Computed values

1. ZrVSi in P4/nmm: r2SCAN (remark: the magnetic order is undecided) net moment 0.0 μB/atom
2. ScIr3B2 in P6/mmm: r2SCAN (remark: the magnetic order is undecided) net moment 0.1 μB/atom
3. CoRh3Ir2P3 in Pmmm: r2SCAN net moment 0.0 μB/atom
4. MgCo$_2$P$_2$ in I4/mmm: r2SCAN density 5.34 g/cm³, energy above competing phases 24 meV/atom, cohesive energy 4.17 eV/atom, states at Fermi level 0.33 per eV per atom
5. AcPt$_2$Si$_2$ in I4/mmm, (100) facet: r2SCAN work function 4.0 eV
6. Ba$_2$PbZrO$_6$ in Fm$\bar{3}$m: r2SCAN density 7.27 g/cm³, energy above competing phases -3 meV/atom, cohesive energy 5.70 eV/atom
7. BaW2S7 in C2: r2SCAN+rVV10 volume 33 Å³/atom
8. +1.2%-strained InAs: golden rule with model ε(q) on k·p from HSE with spin-orbit coupling, exact exchange interpolated by composition log10 of the direct electron Auger coefficient Cn -26.28 cm⁶/s, log10 of the direct hole Auger coefficient Cp -26.75 cm⁶/s
9. Nb3Os2CuSn3 in P-62m: r2SCAN shear modulus 61 GPa, Young's modulus 165 GPa
10. Hf$_2$Ge$_3$Sb in Cmcm: r2SCAN energy of formation -0.5 eV/atom
11. SrCa3O4 in R-3m: r2SCAN volume 15 Å³/atom
12. spinel Sn$_2$GeN$_4$: r2SCAN+rVV10 density 7.27 g/cm³, energy above competing phases 106 meV/atom, cohesive energy 4.30 eV/atom
13. C14 Laves phase YRe$_2$, (10$\bar{1}$0) facet: r2SCAN surface energy 2.1 J/m2
14. K$_2$SrBr$_3$Cl in C2: r2SCAN calculated band gap 5.0 eV
15. ReB2-type osmium diboride: r2SCAN volume 9 Å³/atom; vs measured: OsB2 (Pmmn): volume = 9.14 Å³/atom (diffraction)
16. 4H-PbI2 in P63mc: r2SCAN+rVV10 energy of formation -0.7 eV/atom; vs measured: PbI2 (P-3m1): formation enthalpy = -41.8 kcal/mol, or -0.604 eV/atom (298 K)
17. wurtzite silicon carbide, (11$\bar{2}$0) facet: r2SCAN+rVV10 surface energy 3.1 J/m2; vs measured: SiC (phase not stated): mean surface energy = 2.8 J/m² (ceramic)
18. GaAs with 10^18.95 beryllium dopant atoms per cubic centimetre, synthesized at 875 °C with the anion share set to 0.5: VASP (PBEsol) log10 of the holes per cm³ 18.95, log10 of the compensating charge per cm³ 14.27, supersaturation -0.900 eV
19. PdF$_4$ (palladium tetrafluoride) in I4$_1$md: r2SCAN net moment 0.0 μB/atom
20. Ti on 3-plane Si on GaP(110): our DFT code (PBE) electron barrier 1.47 eV, log10 of the density of mid-gap states 13.18 per eV and cm², work of separation 2.78 J/m²
21. NbCuB in Cmcm: r2SCAN density 8.01 g/cm³, cohesive energy 5.94 eV/atom, states at Fermi level 0.374 per eV per atom
22. YMo$_6$As$_2$S$_6$ in R$\bar{3}$: a learned potential, on a structure that the potential relaxed and DFT didn't volume by a learned potential, on a structure that it relaxed and DFT didn't 17.89 Å³ per atom, formation energy by a learned potential, on a structure that it relaxed and DFT didn't -0.737 eV per atom, energy above rivals by a learned potential, on a structure that it relaxed and DFT didn't 193 meV per atom
23. LiGaSnO$_4$ in P4$_1$22: r2SCAN+rVV10 hole mass in the heaviest direction 5.01 mₑ, holes' distance to the next band at their edge 0.18 eV, electrons' least distance to the next band, among the states near their edge 2.23 eV, holes' least distance to the next band, among the states near their edge 0.00 eV, distance from the electrons' edge to the other spin's 0.00 eV, distance from the holes' edge to the other spin's 0.00 eV
24. Na$_2$PbF$_6$ (sodium hexafluoroplumbate) in P$\bar{3}$1m: r2SCAN+rVV10 mean electron mass 0.89 m_e